Computed values

- B1 CaS: GLLB-SC calculated VBM–CBM gap 4.75 eV [lab value: band gap 4.43 eV (NaCl type, single crystal, 2 K, indirect, X conduction band to Gamma valence band)]
- 1T-HfS₂ (space group P-3m1), +3.38% shear strain between [1-100] and [0001]: PBE+D3(BJ) calculated VBM–CBM gap 0.83 eV [lab value: unstrained HfS2 (1T octahedral layered, P-3m1): band gap 1.96 eV]
- Ba2SrTi3O9 (space group P3m1): PBEsol0 calculated VBM–CBM gap 4.59 eV
- ZrS₂, 2D sheet, -2% biaxial strain in its plane: HSE06@PBE calculated VBM–CBM gap 1.93 eV
- W3Ti (space group R-3m), on the lattice of W3Mo: PBEsol calculated VBM–CBM gap 0.00 eV
- K₂TaBiO₆ (space group Fm-3m), on the lattice of K2TaNbO6: r2SCAN calculated VBM–CBM gap 1.85 eV
- Ni₂₀B₆Sn₃ (space group Fm-3m), +1.5% uniaxial strain along [111]: r2SCAN calculated VBM–CBM gap 0.00 eV
- CdIn₂GeO₆ (space group P-6m2): WC calculated VBM–CBM gap 0.00 eV
- SnGeSiSe₆ (space group Cc): r2SCAN calculated VBM–CBM gap 1.56 eV
- ordered Hf₀.₅Zr₀.₅O₂ (space group Pc), -1.6% biaxial strain in the (001) plane: PBEsol calculated VBM–CBM gap 4.06 eV
- Co₂IrNiAs₂ (space group P-62m): LDA calculated VBM–CBM gap 0.00 eV
- ordered PtS₀.₅Se₁.₅ (space group P2₁/m): rev-vdW-DF2 calculated VBM–CBM gap 0.00 eV
- CuInGeS₄ (space group I-4), +2.4% biaxial strain in the (001) plane, other dimensions held: LDA calculated VBM–CBM gap 1.14 eV
- Hf2ZrTiO8 (space group R3m), at 8 GPa: r2SCAN+D3(BJ)-ATM calculated VBM–CBM gap 2.41 eV
- Cu₂ReBr₆, 2D sheet: HSE06 calculated VBM–CBM gap 1.93 eV
- Ba₂SnTiO₆ (space group Fm-3m), +2% biaxial strain in the (001) plane: PBE0 calculated VBM–CBM gap 4.65 eV
- rhombohedral KNbO₃ (space group R3m): GW (G0W0 from PBE) calculated VBM–CBM gap 3.41 eV
- CuAu-ordered Ga2PAs (space group P-4m2), +2% biaxial strain in the (100) plane, other dimensions held: GW (G0W0 from PBE) calculated VBM–CBM gap 1.10 eV [lab value: unstrained Ga2PAs (alloy, F-43m): band gap 2.0 eV (300 K)]
- cubic perovskite SrCoO₃, -1.6% biaxial strain in the (001) plane: HSE06 calculated VBM–CBM gap 0.00 eV
- Mo2Re (space group Fmmm), -2% biaxial strain in the (001) plane: PBE calculated VBM–CBM gap 0.00 eV [lab value: unstrained Mo2Re (phase not stated): band gap 0 eV (a metal, no gap)]
- Cs₂PbSnI₆ (space group P4/mmm): HSE06@PBE calculated VBM–CBM gap 1.33 eV [lab value: Cs2PbSnI6 (alloy, Pnma): band gap 1.35 eV (film, optical absorption onset)]
- Ta₂NbPN₂ (space group Pm): PBEsol calculated VBM–CBM gap 0.00 eV
- TiTa₂Si₆ (space group C222), -1% uniaxial strain along [010]: r2SCAN calculated VBM–CBM gap 0.00 eV
- ScGa₂AlN₄ (space group Cmm2): PBE calculated VBM–CBM gap 1.41 eV